DFT results

Task: estimate the PBEsol result for tetragonal ordered In0.5Ga0.25Al0.25Sb (I-4).
Answer: shear modulus (Hill average) 25.11 GPa, Young's modulus (Hill average) 64.06 GPa, elastic constant C11 70.68 GPa, elastic constant C12 36.11 GPa and elastic constant C13 36.10 GPa

Task: estimate the mBEEF result for tetragonal CsCuK4O2Se (P4/mmm) (+1.5% uniaxial strain along [001]).
Answer: volume 30 Å³/atom

Task: estimate the PET-OMAD-S (machine-learned potential) result for B2 RuAl (Pm-3m) (-2.4% uniaxial strain along [001]).
Answer: volume 13 Å³/atom
Experimentally, unstrained RuAl (Pm-3m) has a volume of 13.39 Å³/atom (diffraction).

Task: estimate the r²SCAN result for WAg3 (Pmmm).
Answer: calculated band gap 0.0 eV

Task: estimate the vdW-DF3-opt2 result for trigonal MgPbSe2 (P-3m1).
Answer: energy of formation -0.9 eV/atom

Q: What does PET-OMat-S (machine-learned potential) give for tetragonal Rh4Ta3V (I4/mmm)?
A: The energy of formation is -0.4 eV/atom.

Task: estimate the PBEsol result for cubic GeLiOsTa (F-43m) (on the lattice of LiTaOsSi).
Answer: lowest optical phonon at the zone centre (negative if imaginary) 186.3 cm⁻¹, mean electronic relative permittivity 21.20, long-wavelength refractive index (mean over directions) 4.604 and birefringence (extraordinary less ordinary index) 0.000

Q: What does LDA give for rhombohedral CdPb3S3Se (R3m)?
A: The energy of formation is -0.6 eV/atom.